At the r2SCAN+rVV10 with HSE06 band edges level, cubic SrZrO3(100) on a GaAs(100) substrate, coincidence cell 2 shows a ΔE_v (SrZrO3 relative to GaAs) of -2.14 eV and a ΔE_c (SrZrO3 relative to GaAs) of 1.40 eV.
According to r2SCAN+rVV10, the WS2(0001)/AgCd2GaS4(110) interface has a work of separation of 0.245 J/m2, a shortest nearest-neighbour distance across the interface of 3.13 Å and an interface dipole of -0.103 eV.
At the r2SCAN+rVV10 level, I4/mmm Ba2HfS4(001) on Fm-3m MgS(100) shows a work of separation of 0.428 J/m2, a shortest nearest-neighbour distance across the interface of 2.73 Å and an interface dipole of -0.936 eV.
According to r2SCAN+rVV10, the YIr2(110)/Ga2AsP(112) [zincblende (110)] interface (remark: this method failed a lab check: work of separation) has a work of separation of 2.83 J/m2.
According to r2SCAN+rVV10, corundum-type Al2O3(0001) with an Au(111) overlayer has an interfacial distance of 2.32 Å.
At the r2SCAN+rVV10 level, the RbSmO2(0001)/TaBO4(100) interface shows a work of separation of 0.322 J/m2, a shortest nearest-neighbour distance across the interface of 2.99 Å and an interface dipole of -2.54 eV.
According to r2SCAN+rVV10, the TaB2(10-11)/AlTaO4(001) interface (remark: this method failed a lab check: work of separation) has a work of separation of 1.07 J/m2.
According to r2SCAN+rVV10 with HSE06 band edges, SiO2(001) (P43212) covered by NbAs(001) (remark: this method failed a lab check: a barrier's change between two metals on one substrate) has an n-type Schottky barrier height of 2.95 eV and a p-type Schottky barrier height of 4.64 eV.
At the HSE06 + spin-orbit coupling level, a MgZnO (Mg content 31.25%)/Mg0.25Cd0.125Zn0.625O heterostructure, pseudomorphic on GaN(0001) (remark: this method failed a lab check: barrier for holes) shows a ΔE_v (Mg0.3125Zn0.6875O relative to Mg0.25Cd0.125Zn0.625O) of -0.0485 eV.
At the r2SCAN+rVV10 level, P4/mmm MnPt(101) on Pnma LaGaO3(110) (remark: this method failed a lab check: work of separation) shows a work of separation of 1.42 J/m2.
According to r2SCAN+rVV10, R-3m Y2C(0001) on F-43m BN(110) (remark: this method failed a lab check: work of separation) has a work of separation of 1.94 J/m2.
At the a dielectric-dependent hybrid + spin-orbit coupling level, a β-(Al0.75Ga0.25)2O3/β-Ga2O3 heterostructure, pseudomorphic on β-AlGaO3(010) shows a ΔE_c (β-Ga2O3 relative to β-(Al0.75Ga0.25)2O3) of -1.55 eV, a calculated band gap of β-(Al0.75Ga0.25)2O3 of 6.93 eV and a calculated band gap of β-Ga2O3 of 5.23 eV.
According to r2SCAN+rVV10, rutile-type GeO2(110) with a Pd(001) overlayer has an interfacial distance of 1.59 Å.
At the r2SCAN+rVV10 level, the LiPb(11-20)/Sc5Si3(10-10) interface shows a work of separation of 1.76 J/m2, a shortest nearest-neighbour distance across the interface of 2.58 Å and a ΔΦ (LiPb relative to Sc5Si3) of 0.693 eV.
According to r2SCAN+rVV10 with HSE06 band edges, Sr2GeSe4(100) covered by ZrSiSe(001) (remark: this method failed a lab check: a barrier's change between two metals on one substrate) has an n-type Schottky barrier height of 2.01 eV and a p-type Schottky barrier height of 0.626 eV.
At the HSE level, low-cristobalite GaO4P shows a calculated minimum direct energy gap of 6.63 eV and a calculated band gap with SOC of 6.62 eV. As measured, GaO4P (P3121) has a band gap of 7.1 eV.
According to r2SCAN+rVV10, the WN(10-12)/CuBS2(110) interface has a shortest nearest-neighbour distance across the interface of 2.11 Å and an interface dipole of -0.125 eV.
According to r2SCAN+rVV10, BeO(10−10) with a Cr(110) overlayer (remark: this method failed a lab check: a work of adhesion's change between two substrates) has a work of separation of 1.38 J/m2, an adhesion work (no more than twice the surface energy of the metal) of 1.38 J/m2 and a wetting angle θ of 124 degrees.
According to r2SCAN+rVV10, the VH2(111)/ScPd3(100) interface has a work of separation of 2.51 J/m2, a shortest nearest-neighbour distance across the interface of 1.77 Å and a ΔΦ (VH2 relative to ScPd3) of -0.207 eV.
According to r2SCAN+rVV10 with HSE06 band edges, MoO3(100) on a cubic CdSe(110) substrate has a ΔE_v (MoO3 relative to CdSe) of -2.45 eV and a ΔE_c (MoO3 relative to CdSe) of -0.639 eV.
At the r²SCAN level, O3Tl2Zr in No. 11 shows a formation enthalpy of -2.16 eV atom⁻¹.
At the r2SCAN+rVV10 level, R-3m SmSI(0001) on P4/nmm NdOBr(001) shows a work of separation of 0.194 J/m2, a shortest nearest-neighbour distance across the interface of 3.87 Å and an interface dipole of -0.131 eV.
According to r2SCAN+rVV10, a MoSTe/MoS2 heterobilayer has an interface binding energy of 18.2 meV/Å^2, an interlayer distance of 3.66 Å and an interface dipole of -0.158 eV.
According to r2SCAN+rVV10 with HSE06 band edges, LuPO4(100) on a NaLuS2(0001) substrate has a ΔE_v (LuPO4 relative to NaLuS2) of -5.06 eV and a ΔE_c (LuPO4 relative to NaLuS2) of -0.0218 eV.